First-principles data

Formula & Symmetry & Case & experimental value & Functional & Remark & Calculated energy band gap [eV] \\
\hline
Sr5Cd3Sb3F7 & P4/nmm & - & - & HSE06 & - & 1.73 \\
Hf$_9$HgSn$_2$ & P4$_2$/mmc & - & - & r2SCAN & - & 0.00 \\
GaAl3P4 & P-43m & - & - & DD-RSH-CAM with spin-orbit coupling & - & 2.44 \\
Ti$_2$N$_2$S & P$\bar{3}$m1 & no spin & - & vdW-DF-cx & - & 0.00 \\
CsRbK$_2$Ge$_9$ & I4mm & - & - & r2SCANh & - & 1.96 \\
Zr$_2$Te & P$\bar{6}$2m & - & - & r2SCAN & - & 0.00 \\
Hf$_{10}$NiSnSb$_4$ & I422 & - & - & r2SCAN & - & 0.00 \\
Sr4Cd4SbAs3F4 & P4mm & - & - & r2SCAN+rVV10 & - & 1.36 \\
Li$_2$Zn$_3$O$_4$ & P$\bar{4}$m2 & - & - & HSE06 & - & 3.22 \\
ZnS & P42/mnm & - & ZnS (β, F-43m): band gap 3.6 eV (0 K) & HSE06 & - & 3.52 \\
perovskite calcium metaplumbate & - & - & - & HSE06 & - & 1.71 \\
LiTa$_6$C$_6$F$_2$ & P$\bar{4}$m2 & - & - & PBEsol & - & 0.00 \\
tellurium trioxide & P6$_3$22 & - & TeO3 (R-3c): band gap 3.1 eV (reanalysis of a published diffuse reflectance spectrum) & HSE06 & - & 1.96 \\
Ca$_2$TbMgMn$_3$As$_3$O$_3$ & P4/nmm & - & - & r2SCAN & 4f levels left out & 0.71 \\
La$_3$Ti$_4$O$_{12}$ & R32 & - & - & r2SCAN & - & 0.00 \\
InGaTeO$_6$ & P321 & - & - & HSE06 & - & 3.14 \\